First-principles data

ZnN2O6 in Pa-3 by DFT (PBEsol) → atomic volume 11.7 Å³ per atom
LuYAl2O6 in P4/mmm, keeping the LaYAl2O6 lattice by optB88-vdW → calculated minimum direct energy gap 3.624 eV
Mg7PbSe6Te2 in Amm2, +1.2% strain applied along the [001] axis by DFT (PBEsol) → average electron effective mass 0.56 m0
MoReSe4, 2D slab, keeping the MoReS4 lattice by DFT (PBEsol) → density of electronic states g(E) within roughly 0.2 eV on either side of the Fermi level 0.386 states/eV per atom
SiNiGe in P6_3/mmc by PET-OMat-S (machine-learned potential) → softest optical mode frequency at q = 0 (negative if unstable) -126.3 cm^-1
Mn2GaAlGe2 in P4mm, -1.6% (110) biaxial strain by MACE-MPA-0 (machine-learned potential) → atomic volume 14.6 Å³ per atom
CuFeOTe in P4/nmm by rev-vdW-DF2 → net magnetic moment μ 0.87 Bohr magnetons per atom
Al4TeSe2S in P3 by PBE+D3(BJ) → E_f -0.62 eV/atom
Bi2FeAlO6 in P4/mmm by CHGNet 0.3.0 (machine-learned potential) (remark: without LO-TO splitting) → highest-frequency Γ mode without LO–TO splitting 637 cm^-1
TiNbO4 in Cmmm, -0.75% strain applied along the [100] axis by r2SCAN meta-GGA → density of electronic states g(E) within roughly 0.2 eV on either side of the Fermi level 0.564 states/eV per atom, strain-induced change in total energy 0.890 meV atom⁻¹, uniaxial stress (tension positive) -3.428 GPa
Ag6S2HCl in C2 by PET-OMat-S (machine-learned potential) → atomic volume 20.1 Å³ per atom
zinc-blende InSb in F-43m, +1% uniaxial strain along [111], other dimensions held by PBE+D3 → strain-induced change in total energy 0.824 meV atom⁻¹, uniaxial stress (tension positive) 0.743 GPa
Cu2GaAlTe4 in I-4 by DFT-LDA → calculated bandgap energy 0.39 eV [experimental value: Cu2GaAlTe4 (alloy, I-42d): band gap 1.65 eV (film, optical absorption)]
HfZrO4 in R-3m, 1.5 GPa by DFT (PBEsol) (remark: without LO-TO splitting) → highest-frequency Γ mode without LO–TO splitting 594 cm^-1
Pt2Cu3 in R-3m, +1% (11-20) biaxial strain by PET-OMat-S (machine-learned potential) → strain-induced change in total energy 2.612 meV atom⁻¹, avg. in-plane stress (+ = tension) 3.034 GPa
WMn in Cmmm, sheared by +3.38% between the [100] and [001] axes by LAK → DOS at the Fermi level 0.782 states/eV per atom, mean carrier speed at the Fermi energy 4.627 10⁵ m/s, spin polarization near the Fermi level -15.37 %, maximum spin magnetic moment on a single atom 2.953 Bohr magnetons
HgGeSb2 in R3m, +1.6% strain applied along the [0001] axis by DFT (PBEsol) → mean lateral strain ε_lat -0.505 %
InBN2 in Aem2 by rev-vdW-DF2 → direction-averaged hole mass mh (harmonic mean) 1.138 m0
AlB5N6 in Amm2, 3 GPa by PBE+D3(BJ) → unit-cell parameter a 6.195 Å, unit cell dimension b 2.580 Å, lattice constant c 13.72 Å, ρ_calc 2.501 g/cm³, average nearest-neighbour interatomic distance 1.470 Å, distance from nitrogen to the closest atom in its first coordination shell 1.373 Å
SnGe3O8 in Pmmm, -1.5% (001) biaxial strain by rigid-ion Morse (force field) → strain-induced change in total energy 9.611 meV atom⁻¹, avg. in-plane stress (+ = tension) -10.53 GPa
Mo2S3Se, 2D slab, -1.2% in-plane biaxial strain by DFT-LDA (remark: doubtful) → VBM depth below vacuum 6.24 eV
Pb3VMnO8 in R3m by DFT (PBEsol) (remark: doubtful) → direction-averaged hole mass mh (harmonic mean) 2.163 m0
ScGe2SbSe5 in P3m1 by DFT-LDA → direction-averaged hole mass mh (harmonic mean) 0.441 m0
HgMg2S2Se in P3m1 by DFT (PBEsol) (remark: without LO-TO splitting) → highest-frequency Γ mode without LO–TO splitting 361 cm^-1
Co2PtNiSi4 in Pm, -1% biaxial strain in the (001) plane by MACE-MPA-0 (machine-learned potential) → strain-induced change in total energy 2.252 meV atom⁻¹, avg. in-plane stress (+ = tension) -2.870 GPa
rutile TiO2, 5 GPa by DFT (PBE) (remark: without LO-TO splitting) → highest-frequency Γ mode without LO–TO splitting 796 cm^-1 [experimental value: TiO2 (rutile, P42/mnm) at ambient pressure: highest zone-centre phonon 826 cm⁻¹ (B2g, highest Raman-active mode)]
Cs2CdSe2O6 in R-3m, +1.5% biaxial strain in the (10-10) plane by HSE06@PBE → calculated minimum direct energy gap 5.756 eV
YSc2InN4 in I4/mmm by DFT (PBE) → calculated bandgap energy 0.66 eV
Lu2ScGa9 in P-3m1 by DFT (PBE) → E_f -0.48 eV/atom
Ta3V in P2/m, -0.8% (001) biaxial strain by PET-OMAD-S (machine-learned potential) → atomic volume 16.6 Å³ per atom
MnFe2 in Fmmm by DFT (PBEsol) → net magnetic moment μ 1.72 Bohr magnetons per atom
GaGeTaO6 in P42nm, at 7.5 GPa by DFT (PBE) → unit-cell parameter a 4.570 Å, lattice constant c 8.945 Å, ρ_calc 7.455 g/cm³, average nearest-neighbour interatomic distance 1.915 Å, Ge-site bond length averaged over the 6 nearest neighbours 1.902 Å